Calculations on the (01$\bar{1}$2) surface of trigonal CaAl$_{2}$C$_{2}$ (calcium aluminum carbide) in P$\bar{3}$m1 with r2SCAN meta-GGA yield an E$_{surf}$ of 1.57 J m⁻².
Calculations on monoclinic YMo$_{2}$Mn intermetallic in P2$_{1}$/m with r2SCAN meta-GGA yield a volumetric mass density of 7.01 g/cc, a decomposition energy (negative if stable) of 100 meV atom⁻¹, an atomization energy per atom of 4.59 eV atom⁻¹ and a density of states at the Fermi level of 0.75 per eV per atom.
Calculations on NbAl2C3 in R-3m with PET-MAD, harmonic, on a structure that the potential relaxed and DFT didn't yield a lowest zone-center optical phonon frequency (MLIP, imaginary shown as negative) of 51 cm^-1, a highest zone-centre mode wavenumber from an ML force field neglecting LO/TO splitting of 1882 cm^-1, a phonon ω$_{min}$ over cell-doubling q (ML potential, < 0 if imaginary) of 17 cm^-1, a most negative phonon frequency (MLIP, 0 if no imaginary modes) of 0 cm^-1, a phonon ω$_{max}$ (MLIP) of 1882 cm^-1 and a mean phonon frequency ⟨ω⟩ (MLIP) of 463 cm^-1.
Calculations on the (102) surface of tetragonal YFeC (yttrium iron carbide) in P4$_{2}$/mmc with r2SCAN meta-GGA yield a work function of 3.38 eV.
With r2SCAN meta-GGA, we obtain for cubic Ba$_{3}$WO$_{6}$ (barium tungsten oxide) in Fm$\bar{3}$m a theoretical band gap of 3.14 eV.
Calculations on tetragonal SiO$_{2}$ in I$\bar{4}$2d with PBE0 yield a cell volume per atom of 18.4 A^3/atom. In experiments on SiO2 (P3221), the volume is 13.03 Å³/atom (diffraction).
Calculations on monoclinic Fe$_{2}$CuAuP$_{2}$ (iron copper gold phosphide) in P2$_{1}$/m with r2SCAN+rVV10 yield a heat of formation of -0.16 eV atom⁻¹.
With HSE06 fit to orders, Monte Carlo, we obtain for monoclinic Cu$_{2}$GeO$_{4}$ in C2/m (transition: Néel) an antiferromagnetic ordering temperature T_N by HSE06 total-energy mapping of 134 K. Experimentally, Cu2GeO4 (spinel, I41/amd) has a Néel temperature of 33 K.
With r2SCAN meta-GGA, we obtain for CrNi2Ir in P4/mmm a heat of formation of -0.07 eV atom⁻¹.
With r2SCAN meta-GGA, we obtain for trigonal Ti$_{4}$Co$_{3}$Pd$_{9}$ intermetallic in P$\bar{3}$m1 a cell volume per atom of 14.1 A^3/atom.
With HSE06 hybrid DFT, we obtain for cubic Ba3SrZn2Ir2O12 in Pn-3m a theoretical band gap of 1.74 eV.
Calculations on orthorhombic Na$_{4}$Ni$_{2}$O$_{3}$ (sodium nickel oxide) in Pmm2 with r2SCAN meta-GGA (remark: the magnetic order is undecided) yield a total magnetic moment per atom of 0.22 μB per atom.